Crystal & Symmetry & System & Method & Result & measured \\
\hline
Mo$_2$Se$_3$Te & P3m1, no. 156 & pressure: 4 GPa & rev-vdW-DF2 & lattice parameter along the a axis 3.313 Å; length of lattice vector c 12.71 Å; ρ 7.645 g/cm^3; mean NN distance 2.558 Å; mean distance between the molybdenum site and the 6 closest atoms 2.573 Å & - \\
Ba$_2$Hf$_2$Se$_3$Te$_3$ & P-6m2, no. 187 & pressure: 4 GPa & PBE & lattice parameter along the a axis 7.319 Å; length of lattice vector c 6.316 Å; ρ 7.091 g/cm^3; mean NN distance 2.910 Å; shortest bond length from Hf to its first coordination sphere 2.659 Å; maximum distance from Hf to its first-shell neighbors 3.295 Å & - \\
Ga3Al3As5Sb & P3m1 & +1% biaxial strain in the (0001) plane & PBEsol & lattice parameter along the a axis 4.104 Å; length of lattice vector c 19.80 Å; ρ 4.521 g/cm^3; mean NN distance 2.470 Å; shortest bond length from Al to its first coordination sphere 2.461 Å; maximum distance from Al to its first-shell neighbors 2.493 Å & - \\
GaSb & P4/mmm, no. 123 & - & PBE & lattice parameter along the a axis 3.265 Å; length of lattice vector c 4.592 Å; ρ 6.493 g/cm^3; mean NN distance 3.256 Å & GaSb (zincblende, F-43m): density = 5610 kg/m³ (298 K) \\
PbCdSSe & R3m & -1.5% biaxial strain in the (0001) plane & r2SCAN+rVV10 & lattice parameter along the a axis 3.957 Å; length of lattice vector c 21.19 Å; ρ 7.463 g/cm^3; mean NN distance 2.812 Å; shortest bond length from Pb to its first coordination sphere 3.012 Å; maximum distance from Pb to its first-shell neighbors 3.014 Å & - \\
NiMn6SnO12 & Cm & - & PBE+U & lattice parameter along the a axis 10.69 Å; b lattice parameter 7.376 Å; length of lattice vector c 7.548 Å; lattice angle β of the conventional cell 134.2 deg & - \\
matlockite-type ClFSr & - & - & PBE & lattice parameter along the a axis 4.166 Å; length of lattice vector c 7.057 Å; ρ 3.852 g/cm^3; mean NN distance 2.721 Å & a = 4.126, c = 6.958 Å \\
C$_4$Nb$_3$Ta$_2$Ti$_3$ & P3m1, no. 156 & +1.2% biaxial strain parallel to (0001) & r²SCAN & lattice parameter along the a axis 3.131 Å; length of lattice vector c 19.64 Å; ρ 8.288 g/cm^3; mean NN distance 2.177 Å; shortest bond length from Ta to its first coordination sphere 2.188 Å; maximum distance from Ta to its first-shell neighbors 2.190 Å & - \\
CdMg$_3$O$_6$Zn$_2$ & Cm, no. 8 & -2% biaxial strain parallel to (001) & PBE & lattice parameter along the a axis 11.91 Å; b lattice parameter 3.279 Å; length of lattice vector c 8.048 Å; ρ 4.476 g/cm^3; mean NN distance 1.999 Å; shortest bond length from O to its first coordination sphere 1.955 Å & - \\
GeN$_2$Sn & Ima2, no. 46 & - & PBE & lattice parameter along the a axis 5.708 Å; b lattice parameter 7.811 Å; length of lattice vector c 5.154 Å; ρ 6.340 g/cm^3; mean NN distance 1.975 Å; shortest bond length from N to its first coordination sphere 1.845 Å & - \\
AlGa$_3$In$_2$N$_6$ & P31m, no. 157 & uniaxially strained by +1.5% along [1-100] & r²SCAN & lattice parameter along the a axis 5.756 Å; length of lattice vector c 5.314 Å; ρ 6.048 g/cm^3; mean NN distance 1.951 Å; shortest bond length from Ga to its first coordination sphere 1.940 Å; maximum distance from Ga to its first-shell neighbors 2.011 Å & - \\
LiZnSb & P63mc & +2.4% uniaxial strain along [010] & LDA & lattice parameter along the a axis 4.396 Å; length of lattice vector c 6.984 Å; ρ 5.611 g/cm^3; mean NN distance 2.675 Å; shortest bond length from Sb to its first coordination sphere 2.638 Å; maximum distance from Sb to its first-shell neighbors 3.276 Å & unstrained LiZnSb (GaGeLi type, P63mc): density = 5.222 g/cm³; unstrained LiZnSb (P63mc): a = 4.42 Å \\
CuFe$_2$Ni$_5$ & Pmmm, no. 47 & -0.5% biaxial strain parallel to (001) & PBE & lattice parameter along the a axis 3.490 Å; b lattice parameter 3.562 Å; length of lattice vector c 7.227 Å; ρ 8.663 g/cm^3; mean NN distance 2.490 Å; shortest bond length from Cu to its first coordination sphere 2.493 Å & - \\
Cu$_2$GaInO$_4$ & P-6m2, no. 187 & - & PBE & lattice parameter along the a axis 3.186 Å; length of lattice vector c 23.29 Å; ρ 6.091 g/cm^3; mean NN distance 1.923 Å & - \\
Al4Te2SeS & P3m1 & - & PBE+D3(BJ) & lattice parameter along the a axis 3.855 Å; length of lattice vector c 16.46 Å; ρ 3.716 g/cm^3; mean NN distance 2.518 Å; shortest bond length from Se to its first coordination sphere 2.488 Å; maximum distance from Se to its first-shell neighbors 2.488 Å & - \\
N$_8$Nb$_7$Zr & C2/m, no. 12 & +2% biaxial strain parallel to (010) & PBE & lattice parameter along the a axis 21.17 Å; b lattice parameter 3.066 Å; length of lattice vector c 5.572 Å; ρ 7.886 g/cm^3; mean NN distance 2.209 Å; shortest bond length from N to its first coordination sphere 2.197 Å & - \\